Calculated properties

* Mn3Ni3Sn2 (Amm2), +1.2% biaxial strain in the (001) plane: PBEsol a-axis lattice constant 4.251 Å, length of lattice vector b 5.401 Å, lattice constant c 9.232 Å, theoretical density 9.060 g/cm3, mean NN distance 2.513 Å, min. Ni–1NN distance 2.479 Å
* Nb1 O6 Pb2 Ru1 (P4/mmm): PBE a-axis lattice constant 4.053 Å, lattice constant c 8.020 Å, theoretical density 8.879 g/cm3, mean NN distance 2.146 Å, min. O–1NN distance 1.972 Å, longest O–neighbour distance in the first coordination sphere 2.038 Å
* Br3 Cs1 Sr1 (Pnma): PBE a-axis lattice constant 8.552 Å, length of lattice vector b 11.92 Å, lattice constant c 8.320 Å, theoretical density 3.606 g/cm3, mean NN distance 3.184 Å
* N4 Ti3 Zr1 (C2/m): PBEsol a-axis lattice constant 10.07 Å, length of lattice vector b 3.038 Å, lattice constant c 5.288 Å, theoretical density 6.062 g/cm3, mean NN distance 2.096 Å, lattice angle β of the conventional cell 99.97 degrees
* Hf3 N4 Ti1 (Pm-3m), [111] axis strained uniaxially by -1.2%: PBEsol a-axis lattice constant 4.429 Å, theoretical density 12.22 g/cm3, mean NN distance 2.215 Å, min. Hf–1NN distance 2.215 Å, longest Hf–neighbour distance in the first coordination sphere 2.215 Å, average transverse strain 0.378 %
* La3 N5 Sc2 (C2/m), P = 6 GPa: PBEsol a-axis lattice constant 11.66 Å, length of lattice vector b 3.416 Å, lattice constant c 8.488 Å, theoretical density 6.525 g/cm3, mean NN distance 2.322 Å, min. Sc–1NN distance 2.214 Å
* Mo3 N4 Ta3 (P4mm): PBEsol a-axis lattice constant 3.020 Å, lattice constant c 12.52 Å, theoretical density 12.90 g/cm3, mean NN distance 2.158 Å, min. Mo–1NN distance 2.117 Å, longest Mo–neighbour distance in the first coordination sphere 2.225 Å
* Cu6Sn5 (C2/c): r²SCAN a-axis lattice constant 10.99 Å, length of lattice vector b 7.282 Å, lattice constant c 9.814 Å, theoretical density 8.330 g/cm3, mean NN distance 2.591 Å, lattice angle β of the conventional cell 98.42 degrees [lab value: a = 11.022, b = 7.282, c = 9.827 Å (on the paper's own axes); Cu6Sn5 (phase not stated): density 8.28 g/cm³ (298 K)]
* WMoN2 (Imm2), +2.4% uniaxial strain along [010]: PBE a-axis lattice constant 2.854 Å, length of lattice vector b 5.896 Å, lattice constant c 14.84 Å, theoretical density 12.28 g/cm3, mean NN distance 2.191 Å, min. N–1NN distance 2.174 Å
* Fe1 Ni2 Ti2 Zr1 (P21/m): PBEsol a-axis lattice constant 2.995 Å, length of lattice vector b 4.102 Å, lattice constant c 13.67 Å, theoretical density 7.142 g/cm3, mean NN distance 2.488 Å, lattice angle β of the conventional cell 94.02 degrees
* MgNb3 (Pm-3n): PBEsol a-axis lattice constant 5.226 Å, theoretical density 7.051 g/cm3, mean NN distance 2.690 Å, min. Nb–1NN distance 2.613 Å, longest Nb–neighbour distance in the first coordination sphere 3.200 Å
* Hf2 O6 Ti1 (P-3m1), P = 10 GPa: PBEsol a-axis lattice constant 3.487 Å, lattice constant c 8.392 Å, theoretical density 9.411 g/cm3, mean NN distance 2.082 Å, min. Ti–1NN distance 1.998 Å, longest Ti–neighbour distance in the first coordination sphere 2.100 Å
* Mo3 Te8 W1 (Pmm2): rev-vdW-DF2 a-axis lattice constant 3.535 Å, length of lattice vector b 14.07 Å, lattice constant c 6.124 Å, theoretical density 8.136 g/cm3, mean NN distance 2.732 Å
* B2 Co1 Ni1 (Pmn21), [100] axis strained uniaxially by -1%: PBE a-axis lattice constant 2.954 Å, length of lattice vector b 5.456 Å, lattice constant c 3.924 Å, theoretical density 7.311 g/cm3, mean NN distance 1.953 Å, min. Co–1NN distance 2.093 Å
* Mg1 Mo1 O6 Pb2 (I4/m), -1% (001) biaxial strain: PBE a-axis lattice constant 5.589 Å, lattice constant c 8.200 Å, theoretical density 8.176 g/cm3, mean NN distance 2.089 Å, min. Mo–1NN distance 1.929 Å, longest Mo–neighbour distance in the first coordination sphere 1.955 Å
* Al1 Ga1 Mg2 O8 Sc2 (Pm), [100] axis strained uniaxially by +1.6%: LDA a-axis lattice constant 5.704 Å, length of lattice vector b 3.222 Å, lattice constant c 8.416 Å, theoretical density 4.006 g/cm3, mean NN distance 1.927 Å, min. Ga–1NN distance 1.889 Å
* In2 N1 P1 (P3m1): PBE a-axis lattice constant 3.873 Å, lattice constant c 6.437 Å, theoretical density 5.454 g/cm3, mean NN distance 2.292 Å, min. P–1NN distance 2.483 Å, longest P–neighbour distance in the first coordination sphere 2.580 Å
* β-Si3N4 (P63/m), -1% uniaxial strain along [1-100]: PBE a-axis lattice constant 7.612 Å, lattice constant c 2.929 Å, theoretical density 3.148 g/cm3, mean NN distance 1.740 Å, min. Si–1NN distance 1.736 Å, longest Si–neighbour distance in the first coordination sphere 1.748 Å [lab value: unstrained Si3N4 (β, P63/m): a = 7.608, c = 2.911 Å, density 3.1 g/cm³ (ceramic, hot-pressed)]
* Ge3 Sn1 (P3m1), +0.5% (11-20) biaxial strain: r²SCAN a-axis lattice constant 4.174 Å, lattice constant c 6.917 Å, theoretical density 5.375 g/cm3, mean NN distance 2.521 Å, min. Ge–1NN distance 2.479 Å, longest Ge–neighbour distance in the first coordination sphere 2.672 Å
* chalcopyrite CuGaSe2, P = 2 GPa: PBE a-axis lattice constant 5.614 Å, lattice constant c 11.14 Å, theoretical density 5.508 g/cm3, mean NN distance 2.414 Å, min. Ga–1NN distance 2.447 Å, longest Ga–neighbour distance in the first coordination sphere 2.447 Å [lab value: CuGaSe2 (chalcopyrite, I-42d) at ambient pressure: a = 5.614, c = 11.022 Å (X-ray diffraction), density 5.57 g/cm³ (X-ray density, X-ray diffraction)]
* Cu1 H12 N2 O6 Sn1 (P-1): r²SCAN+D3(BJ) a-axis lattice constant 4.777 Å, length of lattice vector b 5.511 Å, lattice constant c 6.601 Å, theoretical density 3.211 g/cm3, mean NN distance 1.093 Å, min. Sn–1NN distance 2.051 Å
* Cu1 Mg1 Ni3 P10 (R3m): PBE a-axis lattice constant 7.110 Å, lattice constant c 17.82 Å
* Al1 Nb1 O8 Zr2 (I-4), [001] axis strained uniaxially by -3%: r²SCAN a-axis lattice constant 4.980 Å, lattice constant c 10.13 Å, theoretical density 5.688 g/cm3, mean NN distance 1.894 Å, min. Zr–1NN distance 2.116 Å, longest Zr–neighbour distance in the first coordination sphere 2.282 Å
* MoReS2Se2 (P-6m2), -1.6% biaxial strain in the (0001) plane: PBE+D3(BJ) a-axis lattice constant 3.102 Å, lattice constant c 12.68 Å, theoretical density 7.925 g/cm3, mean NN distance 2.464 Å, min. Se–1NN distance 2.536 Å, longest Se–neighbour distance in the first coordination sphere 2.536 Å
* NaNiTi2O6 (C222): PBE+U a-axis lattice constant 6.011 Å, length of lattice vector b 9.863 Å, lattice constant c 6.044 Å
* Ag1 Ni4 Zn5 (P4/mmm), [110] axis strained uniaxially by +0.75%: PBE a-axis lattice constant 2.752 Å, lattice constant c 17.02 Å, theoretical density 8.625 g/cm3, mean NN distance 2.537 Å, min. Ag–1NN distance 2.752 Å, longest Ag–neighbour distance in the first coordination sphere 2.865 Å
* Au3 Ni3 Sn2 (Pm): r²SCAN (remark: doubtful) a-axis lattice constant 5.344 Å
* Al3 Cu2 Ru5 (P2/m), P = 15 GPa: PBEsol a-axis lattice constant 6.478 Å, length of lattice vector b 2.904 Å, lattice constant c 6.491 Å, theoretical density 9.699 g/cm3, mean NN distance 2.499 Å, min. Ru–1NN distance 2.494 Å
* Sc3Fe2Ge3 (Cmcm): PBE a-axis lattice constant 4.025 Å, length of lattice vector b 10.14 Å, lattice constant c 13.13 Å
* alpha-B2O3 (P3121): PBEsol a-axis lattice constant 4.351 Å, lattice constant c 8.340 Å, theoretical density 2.536 g/cm3, mean NN distance 1.372 Å [lab value: a = 4.33, c = 8.32 Å (hexagonal), density 2.56 g/cm³ (B2O3-I (hexagonal))]
* Mn1 Zn3 (P4/mmm), -0.8% (001) biaxial strain: PBE a-axis lattice constant 3.847 Å, lattice constant c 3.692 Å, theoretical density 7.628 g/cm3, mean NN distance 2.666 Å, min. Zn–1NN distance 2.666 Å, longest Zn–neighbour distance in the first coordination sphere 2.720 Å
* ferroelectric LiNbO3 (R3c), -3% biaxial strain in the (11-20) plane: PBEsol a-axis lattice constant 5.044 Å, lattice constant c 13.40 Å, theoretical density 4.869 g/cm3, mean NN distance 1.899 Å, min. Nb–1NN distance 1.866 Å, longest Nb–neighbour distance in the first coordination sphere 2.121 Å [lab value: unstrained LiNbO3 (R3c): density 4.64 g/cm³ (298 K); unstrained LiNbO3 (rhombohedral ferroelectric, R3c): a = 5.153, c = 13.871 Å (hexagonal setting, powder X-ray diffraction)]